First-principles data

DFT-PBEsol predicts that the (100) surface of TaW (Cmmm) (8.0 Å film) has a D(E) averaged from about 0.2 eV below to about 0.2 eV above EF of 0.987 states/eV per atom.

vdW-DF-C09 gives an ultrathin sheet of monoclinic Se₄SnTa (No. 10) (2L) a D(E) averaged from about 0.2 eV below to about 0.2 eV above EF of 0.416 states/eV per atom.

DFT (LDA) predicts that tetragonal CoNiSi₄ (No. 129) (remark: doubtful) has a D(E) averaged from about 0.4 eV below to about 0.4 eV above EF of 0.202 states/eV per atom.

PBE+D3(BJ) gives trigonal Ga₉In₃S₉SeTe₂ (No. 157) a volume of 24.5 Å³/atom.

DFT-PBEsol gives the (110) facet of tetragonal Ag₂AuTi (No. 123) (slab thickness = 4.8 Å) a γ_surf of 1.14 J m-2.

LAK gives a N_O center in scheelite strontium tungstate (with 12.5% nitrogen) a total spin magnetic moment of the cell of 1 Bohr magnetons and a maximum local spin moment of 0.551 Bohr magnetons.

DFT-PBE predicts that trigonal CGeSi₂ (No. 156) has a D(E) averaged from about 0.4 eV below to about 0.4 eV above EF of 0.219 states/eV per atom.

DFT-r2SCAN gives the (010) surface of CuAl3 (R-3m) (4.2 Å film) (remark: doubtful) a D(E) averaged from about 0.2 eV below to about 0.2 eV above EF of 0.330 states/eV per atom.

r2SCAN+D3(BJ) gives an ultrathin sheet of 3R-gallium selenide (3L) a calculated lowest direct band-gap energy E_dir of 1.746 eV. As measured, GaSe (R3m) has a band gap of 2.3 eV (film, doped, 3 layers, 77 K, Scanning tunnelling spectroscopy).

MACE-MPA-0 (machine-learned potential) gives triclinic O₁₂Si₃Ti₂Zr (No. 1) a polycrystalline transverse sound velocity of 2.099 km/s and a Debye temperature (elastic) of 270.4 K.

PBE+D3(BJ) predicts that NbW2MoS8 (P-6m2) has a cell parameter a of 3.187 Å and a length of lattice vector c of 24.05 Å.

vdW-DF-C09 gives Hf2ZrS4Se2 (C2/m) a volume of 22.6 Å³/atom.

HSE06@PBE gives the (110) surface of CsCl-type CsI (Pm-3m) (9.9 Å film) a CBM depth below vacuum of 1.42 eV. In the lab, CsI (Pm-3m) shows an electron affinity of 0.1 eV.

DFT-PBE gives the (110) facet of tetragonal AlCoFeNi (No. 99) (slab thickness = 8.1 Å) a work function of 4.67 eV.

DFT-HSE06 predicts that HfZrBr8 (P2) has a calculated bandgap of 3.82 eV.

DFT-PBEsol gives a neutral Va_Zr center in orthorhombic BaZrO₃ (barium zirconate) (No. 65) (+0.8% biaxial (110) strain, 30-atom supercell, elemental reference states) (remark: doubtful: it includes the strain energy of another functional's geometry) a defect formation energy of 16.62 eV.